First-principles data

CHGNet 0.3.0+D3(BJ) (machine-learned potential) gives Rb3WO3F3 [R3] a volume of 19 A^3/atom.
r2SCAN predicts that cubic calcium fluoride (under uniaxial strain of -1.5% in the [110] direction) has an E_strain of 0.991 meV/atom and a uniaxial stress (tension positive) of -1.577 GPa.
HSE06 gives rhombohedral HgSSe₄Zn₄ [R3m] (remark: without LO-TO splitting) an ω_max(Γ) of 315 cm-1.
PBEsol gives L12 Pd₃Ti [Pm-3m] ((001) biaxial strain, ε∥ = +2%, ε⊥ = 0) a min. optical phonon freq. at Γ (imag. as negative) of 123.3 cm-1.
HSE06 predicts that tetragonal HfRuSc₄ [P4/mmm] has a volume of 22 A^3/atom.
r2SCAN gives tetragonal AgAlCdMnO₄ [I-4] a volume of 14 A^3/atom.
LDA predicts that orthorhombic Al₆CoIr₂Nb₂Ti [Cmmm] (remark: doubtful: it includes the strain energy of another functional's geometry) has a ΔHf of -0.6 eV per atom.
r2SCAN gives LaPtSi3 [I4mm] (on the lattice of LaPtGe3) a min. optical phonon freq. at Γ (imag. as negative) of 78.46 cm-1.
r2SCAN predicts that orthorhombic PdSn₃Sr [Fmm2] has a lattice constant a of 6.821 Å, a b lattice parameter of 6.837 Å, a cell length c of 11.29 Å, a calculated density of 6.938 g/cm3, a mean nearest-neighbor separation of 2.827 Å and a Pd–neighbour distance averaged over the 5 closest atoms of 2.668 Å.
PBEsol gives MnP-type NiSi [Pnma] (+2% biaxial strain in the (100) plane) a volume of 12 A^3/atom. In the lab, unstrained NiSi (Pnma) shows a volume of 12.09 Å³/atom (diffraction).
LDA gives MgCd4S2Se3 [Imm2] a ΔHf of -0.7 eV per atom.
LDA predicts that hexagonal VZn₂ [P6/mmm] (remark: not the ground state; doubtful) has a density of states within about 0.2 eV of the Fermi energy of 0.773 states/eV per atom and a mean carrier speed at the Fermi energy of 2.062 10⁵ m/s.
DD-r2SCANH predicts that tetragonal Ga₂GeSe [I-42d] has a calculated direct gap Eg,dir of 1.209 eV.
HSE06 predicts that monoclinic KLiS₂Sn [C2/m] has a calculated band gap of 2.3 eV.
PET-OMAD-S (machine-learned potential) predicts that tetragonal AlCuV [I4mm] has a ΔHf of -0.1 eV per atom.
PBEsol predicts that tetragonal Cl₄CuLi₃ [I-42m] has a me* of 0.45 m0.
LDA predicts that orthorhombic HfIr₂Sc₃ [Fmm2] (in the HfSc₃Co₂ lattice) has a density of states within about 0.2 eV of the Fermi energy of 1.088 states/eV per atom.
r2SCAN+SOC gives Cu2ZnSnS4 [I-42m] an energy per atom referenced to the I-4 structure of 2.73 meV/atom.
HSE06 gives trigonal Al₂AsIn₄Sb₅ [P3m1] (under biaxial strain of -1% in the (0001) plane) a calculated direct gap Eg,dir of 0.311 eV, an E_strain of 2.222 meV/atom and an average in-plane stress (tensile positive) of -1.120 GPa.
r2SCAN+D3(BJ)-ATM predicts that triclinic Cl₆PdSe₂ [P-1] (at 4 GPa) has a volume of 23 A^3/atom. Measurements on Cl6PdSe2 (C2/c) at ambient pressure find a volume of 26.91 Å³/atom (diffraction).
PET-OMat-S (machine-learned potential) gives Ta2Ru2CN [Pm] (remark: without LO-TO splitting) an ω_max(Γ) of 606 cm-1.
PET-OMAD-S (machine-learned potential) gives monoclinic yttrium(III) selenide [P2₁/m] a Voigt–Reuss–Hill shear modulus of 20.32 GPa, a modulus of elasticity (Hill average) of 49.76 GPa, a Poisson's ratio (Hill) of 0.225, a polycrystalline longitudinal sound velocity of 3.421 km s⁻¹, a transverse acoustic velocity vT in polycrystalline form of 2.039 km s⁻¹ and a Debye temperature derived from elastic moduli of 220.8 K.
MS0 gives hexagonal N₂TaW [P-6] a density of states within about 0.4 eV of the Fermi energy of 0.432 states/eV per atom.
PBEsol+D3(BJ) predicts that monoclinic Al₄N₃P [Pm] (remark: doubtful: it includes the strain energy of another functional's geometry) has a ΔHf of -1.0 eV per atom.
r2SCAN gives hexagonal Ag₂AsPSr₂ [P-6m2] a min. optical phonon freq. at Γ (imag. as negative) of 68.86 cm-1.
PBEsol predicts that rhombohedral STeTlY [R3m] has an εs of 21.
PET-OMat-S (machine-learned potential) predicts that orthorhombic CuHfNiRh [Pmmm] (under biaxial strain of -1.6% in the (001) plane) has an E_strain of 7.241 meV/atom and an average in-plane stress (tensile positive) of -5.370 GPa.
r2SCAN gives hexagonal Hf₂S₃Ti [P-62c] a volume of 16 A^3/atom.
HSE06 gives monoclinic Cs₃KLi₂P₂ [Pm] a calculated band gap of 1.6 eV.
PBEsol gives fluorite-type mercuric fluoride a volume of 14 A^3/atom. In experiments on it, the volume is 14.17 Å³/atom (diffraction).
r2SCAN gives Pd2Cu3In [P-62m] a (ρλ)_c of 8.123 10⁻¹⁶ Ω m².
rev-vdW-DF2 gives rhombohedral GaLaNiPt [R3m] (remark: doubtful: it includes the strain energy of another functional's geometry) a ΔHf of -0.8 eV per atom.